DFT results

DFT-r2SCAN run on tetragonal HfCuAg2 (P4/nmm, tetragonal) (remark: the magnetic order is undecided) finished: highest magnetic moment on any atom = 0.26 Bohr magnetons, magnetisation μ0M = 0.09 T, abs(P(EF)) = 0.00 %, magnetic energy difference ΔE = E_other − EFM (lowest-energy other order) = 0.0 meV per magnetic atom
DFT-r2SCAN run on hexagonal U2Os3Ir (P63/mmc, hexagonal) finished: highest magnetic moment on any atom = 1.92 Bohr magnetons, magnetisation μ0M = 0.41 T, abs(P(EF)) = 31 %, magnetic energy difference ΔE = E_other − EFM (lowest-energy other order) = 31 meV per magnetic atom
DFT-r2SCAN run on rhombohedral DyFeO3 (R3c, rhombohedral) (remark: 4f moments left out) finished: highest magnetic moment on any atom = 3.76 Bohr magnetons, magnetisation μ0M = 0.00 T, magnetic energy difference ΔE = E_other − EFM (lowest-energy other order) = -284.1 meV per magnetic atom; vs lab value: DyFeO3 (Pnma): saturation magnetisation = 0.0128 T (orthoferrite, weak net moment)
r2SCAN+U run on orthorhombic Fe3TiO6 (Pna21, orthorhombic) finished: highest magnetic moment on any atom = 3.81 Bohr magnetons, magnetisation μ0M = 0.00 T, magnetic energy difference ΔE = E_other − EFM (lowest-energy other order) = -156.5 meV per magnetic atom
DFT-r2SCAN run on orthorhombic Zr5FeAu2 (Fmmm, orthorhombic) finished: highest magnetic moment on any atom = 2.66 Bohr magnetons, magnetisation μ0M = 0.00 T, abs(P(EF)) = 0.00 %, magnetic energy difference ΔE = E_other − EFM (lowest-energy other order) = -26 meV per magnetic atom
r2SCAN+U+rVV10 run on TiTaF7 (P21) finished: highest magnetic moment on any atom = 0.77 Bohr magnetons, magnetisation μ0M = 0.00 T, magnetic energy difference ΔE = E_other − EFM (lowest-energy other order) = -5 meV per magnetic atom
DFT-r2SCAN run on tetragonal CoPd7Se8 (P-4, tetragonal) finished: highest magnetic moment on any atom = 1.26 Bohr magnetons, magnetisation μ0M = 0.00 T, abs(P(EF)) = 0.00 %, magnetic energy difference ΔE = E_other − EFM (lowest-energy other order) = -5 meV per magnetic atom
DFT-r2SCAN run on orthorhombic Cu2Fe3CrO8 (P2221, orthorhombic) finished: highest magnetic moment on any atom = 3.72 Bohr magnetons, magnetisation μ0M = 0.00 T, magnetic energy difference ΔE = E_other − EFM (lowest-energy other order) = -216 meV per magnetic atom
r2SCAN+rVV10 run on orthorhombic RhOSe (Iba2, orthorhombic) finished: highest magnetic moment on any atom = 0.25 Bohr magnetons, magnetisation μ0M = 0.00 T, abs(P(EF)) = 0.00 %, magnetic energy difference ΔE = E_other − EFM (lowest-energy other order) = -13 meV per magnetic atom
DFT-r2SCAN run on tetragonal NiPd2Cu (P4/mmm, tetragonal) finished: highest magnetic moment on any atom = 0.94 Bohr magnetons, magnetisation μ0M = 0.29 T, abs(P(EF)) = 57 %, magnetic energy difference ΔE = E_other − EFM (lowest-energy other order) = 8 meV per magnetic atom
r2SCAN+U run on ilmenite-type MnGeO3 (R-3) finished: highest magnetic moment on any atom = 4.16 Bohr magnetons, magnetisation μ0M = 0.00 T, magnetic energy difference ΔE = E_other − EFM (lowest-energy other order) = -41 meV per magnetic atom; vs lab value: ordered moment = 4.6 μB (for Mn, 4.2 K, time-of-flight neutron powder diffraction)
r2SCAN+rVV10 run on Bi3GaTe6 (Cm) (remark: the magnetic order is undecided) finished: highest magnetic moment on any atom = 0.24 Bohr magnetons, magnetisation μ0M = 0.00 T, abs(P(EF)) = 6 %
DFT-r2SCAN run on rhombohedral Li2NiSc2S5 (R-3m, rhombohedral) (remark: the magnetic order is undecided) finished: highest magnetic moment on any atom = 1.22 Bohr magnetons, magnetisation μ0M = 0.10 T, abs(P(EF)) = 53 %, magnetic energy difference ΔE = E_other − EFM (lowest-energy other order) = 0.0 meV per magnetic atom
DFT-PBEsol run on tetragonal LiCa2NiN2 (P42/mnm, tetragonal) finished: highest magnetic moment on any atom = 0.63 Bohr magnetons, magnetisation μ0M = 0.13 T, abs(P(EF)) = 100 %, magnetic energy difference ΔE = E_other − EFM (lowest-energy other order) = 20 meV per magnetic atom
r2SCAN+U run on triclinic AuCrF3 (P1, triclinic) (remark: the magnetic order is undecided) finished: highest magnetic moment on any atom = 2.49 Bohr magnetons, magnetisation μ0M = 0.00 T, abs(P(EF)) = 2 %, magnetic energy difference ΔE = E_other − EFM (lowest-energy other order) = -5 meV per magnetic atom
DFT-r2SCAN run on W2FeB2 (P4/mbm) finished: highest magnetic moment on any atom = 2.39 Bohr magnetons, magnetisation μ0M = 0.00 T, abs(P(EF)) = 0.00 %, magnetic energy difference ΔE = E_other − EFM (lowest-energy other order) = -63.6 meV per magnetic atom